Computed values

HfMnRhNi (F-43m) by WC -> formation energy per atom -0.40 eV/atom
ordered Nb<sub>0.5</sub>Ta<sub>0.5</sub>CuAl<sub>2</sub> (C2) by r2SCAN+SOC (remark: doubtful: it includes the strain energy of another functional's geometry) -> formation energy per atom -0.15 eV/atom
B2 FeRh (Pm-3m) by MACE-MPA-0 (machine-learned potential) -> formation energy per atom -0.04 eV/atom
LaScH<sub>2</sub>I<sub>4</sub> (C2/m) by HSE06+D3(BJ) (remark: doubtful: it includes the strain energy of another functional's geometry) -> formation energy per atom -1.55 eV/atom
UNi<sub>2</sub> (Cmcm) by SevenNet-0 (machine-learned potential) -> formation energy per atom -0.20 eV/atom [lab value: UNi2 (P63/mmc): formation enthalpy = -113.7 kJ/mol (295 K, solution calorimetry in liquid aluminium)]
Sc2Rh4Au2B (I4/mmm) by HSE (remark: doubtful: it includes the strain energy of another functional's geometry) -> formation energy per atom -0.87 eV/atom
Re<sub>3</sub>VS<sub>6</sub>Se<sub>2</sub> (P3m1) by rVV10 -> formation energy per atom -0.44 eV/atom
Ca<sub>3</sub>HfMoO<sub>7</sub> (I4mm) by WC (remark: doubtful: it includes the strain energy of another functional's geometry) -> formation energy per atom -2.98 eV/atom
SmFeGe (P4/nmm) by N12 (remark: doubtful: it includes the strain energy of another functional's geometry) -> formation energy per atom -0.49 eV/atom
YNi<sub>3</sub>Al<sub>2</sub> (Cmmm) by r²SCAN -> formation energy per atom -0.60 eV/atom
Ti2HfMoC4 (C2/m) by GGA-PBEsol -> formation energy per atom -0.73 eV/atom
ordered Mo<sub>0.5</sub>W<sub>0.5</sub>Ir<sub>2</sub>In (P4/mmm) by HSE (remark: doubtful: it includes the strain energy of another functional's geometry) -> formation energy per atom -0.30 eV/atom
TaAu (P4/mmm) by RPA@r2SCAN -> formation energy per atom -0.02 eV/atom
HfAgF6 (Fm-3m) by rSCAN (remark: doubtful: it includes the strain energy of another functional's geometry) -> formation energy per atom -3.01 eV/atom
SrTaNO2 (Ima2) by LDA (remark: doubtful: it includes the strain energy of another functional's geometry) -> formation energy per atom -2.80 eV/atom
Ag<sub>2</sub>HfS<sub>2</sub>Se (C2/m) by PET-OMAD-S (machine-learned potential) -> formation energy per atom -0.73 eV/atom
As<sub>2</sub>TeSeBr<sub>2</sub> (P1) by PET-OMat-S (machine-learned potential) (remark: doubtful: it includes the strain energy of another functional's geometry) -> formation energy per atom -0.22 eV/atom
V3WSi2C6 (P3m1) by HSE (remark: doubtful: it includes the strain energy of another functional's geometry) -> formation energy per atom 0.14 eV/atom
CdAu<sub>5</sub>P (P4/mmm) by OFR2 -> formation energy per atom 0.02 eV/atom
Sr<sub>2</sub>MgRhO<sub>6</sub> (R-3) by GGA-PBEsol -> formation energy per atom -2.09 eV/atom
CoCu (Pm-3m) by SevenNet-l3i5 (machine-learned potential) -> formation energy per atom 0.24 eV/atom
La<sub>4</sub>GeZrO<sub>10</sub> (Amm2) by MACE-MPA-0 (machine-learned potential) -> formation energy per atom -3.20 eV/atom
KBaSb (F-43m) by SOGGA -> formation energy per atom -0.70 eV/atom
SnZnSe<sub>2</sub> (P3m1) by vdW-DF2 -> formation energy per atom -0.49 eV/atom